DFT results

trigonal Al<sub>2</sub>LuO<sub>6</sub>Y (P-3m1, trigonal), -1% uniaxial strain along [1-100] by PBEsol => volume 11.4 Å3/atom
C12H16CdN2O8 (C2/m), at 4.5 GPa by r2SCAN+D3(BJ)-ATM => volume 8.1 Å3/atom [experiment: C12H16CdN2O8 (C2/m) at ambient pressure: volume 9.86 Å³/atom (293 K, diffraction)]
monoclinic Co<sub>3</sub>Cu<sub>4</sub>Pt (P2/m, monoclinic), -0.8% biaxial strain in the (001) plane by EAM (force field) => volume 11.6 Å3/atom
K2Au2ZrTe4 (P2), C222 order with 50% unlike pairs by PBEsol => volume 31.2 Å3/atom
tetragonal MnNi<sub>4</sub>Pt<sub>4</sub> (I4/mmm, tetragonal) by HSE06 (remark: doubtful) => volume 13.8 Å3/atom
rhombohedral Cd<sub>2</sub>S<sub>2</sub>Te<sub>3</sub>Zn<sub>3</sub> (R3m, rhombohedral), +1% biaxial strain in the (0001) plane by r2SCAN => volume 27.6 Å3/atom
monoclinic Ga<sub>3</sub>In<sub>5</sub>P<sub>8</sub> (C2/m, monoclinic) by PBEsol => volume 18.9 Å3/atom
Ni3GeS4 (Fmm2) by PBEsol => volume 16.3 Å3/atom
tetragonal CuInPd<sub>2</sub> (P4/mmm, tetragonal), -2% biaxial strain in the (110) plane by PBEsol => volume 14.7 Å3/atom
MnGa2Al6 (P-62m), -2% uniaxial strain along [0001] by r2SCAN => volume 15.2 Å3/atom
orthorhombic Ag<sub>5</sub>Ti (Cmmm, orthorhombic) by SevenNet-l3i5 (machine-learned potential) => volume 17.8 Å3/atom
anorpiment (As<sub>2</sub>S<sub>3</sub>) by rev-vdW-DF2 => volume 24.3 Å3/atom [experiment: volume 24.42 Å³/atom (diffraction)]
MoPt3Cu2 (P4/mmm), +0.5% biaxial strain in the (001) plane by r2SCAN => volume 14.1 Å3/atom
Hf3TiCr2Si4 (Amm2), -1% uniaxial strain along [100] by PET-MAD-S 1.6 (machine-learned potential) => volume 15.4 Å3/atom
coesite (O<sub>2</sub>Si), +1.6% biaxial strain in the (010) plane by non-SCC DFTB (tight binding) => volume 11.2 Å3/atom [experiment: unstrained O2Si (C2/c): volume 12.71 Å³/atom (diffraction)]
tetragonal BaLa<sub>2</sub>Nb<sub>2</sub>O<sub>9</sub> (I4/mmm, tetragonal), -1% uniaxial strain along [100] by r2SCAN => volume 14.1 Å3/atom
monoclinic Cu<sub>2</sub>Nb<sub>2</sub>S<sub>5</sub>Se (Cm, monoclinic) by PBEsol => volume 16.3 Å3/atom
Hf3Ti2O10 (R-3m) by r2SCAN => volume 10.1 Å3/atom
FeIr2Zn (P4/mmm) by PBEsol => volume 13.1 Å3/atom
rhombohedral CdS (R3m, rhombohedral), at 4.5 GPa by PET-MAD-S 1.6 (machine-learned potential) => volume 23.8 Å3/atom [experiment: CdS (F-43m) at ambient pressure: volume 24.81 Å³/atom (diffraction)]
hexagonal Au<sub>3</sub>CuNi<sub>8</sub> (P-6m2, hexagonal), at 1.5 GPa by MACE-MPA-0 (machine-learned potential) => volume 12.9 Å3/atom
orthorhombic CoIn<sub>3</sub>Sb<sub>3</sub> (Fmm2, orthorhombic) by PBEsol => volume 22.9 Å3/atom
α-CsReO4 (I41/amd) by PBEsol => volume 21.2 Å3/atom
cubic AgTi (Pm-3m, cubic) by PBEsol => volume 16.9 Å3/atom [experiment: AgTi (P4/mmm): volume 17.17 Å³/atom (diffraction)]
orthorhombic Cu<sub>2</sub>MgSe<sub>4</sub>Si (Pmn2<sub>1</sub>, orthorhombic) by HSE06 => volume 22.2 Å3/atom [experiment: volume 21.98 Å³/atom (293 K, diffraction)]
monoclinic Mo<sub>7</sub>W<sub>5</sub> (P2/m, monoclinic), +1% biaxial strain in the (001) plane by EAM (force field) => volume 16.0 Å3/atom
tetragonal F<sub>5</sub>HfK<sub>2</sub>NaO (I4mm, tetragonal) by HSE06 => volume 16.0 Å3/atom
Sm2O2Se (P-3m1) by PBEsol => volume 17.9 Å3/atom [experiment: volume 18.36 Å³/atom (diffraction)]
Ru7Al3 (C2/m), at 8 GPa by MACE-MPA-0 (machine-learned potential) => volume 13.6 Å3/atom
monoclinic AlGa<sub>2</sub>N<sub>3</sub> (Cm, monoclinic), Cm order with 50% unlike pairs by PBEsol => volume 11.1 Å3/atom
rhombohedral Al<sub>3</sub>GaIn<sub>3</sub>P<sub>7</sub> (R3m, rhombohedral) by PBEsol => volume 22.4 Å3/atom
hexagonal CoCuNb (P6<sub>3</sub>/mmc, hexagonal) by HSE06 => volume 13.1 Å3/atom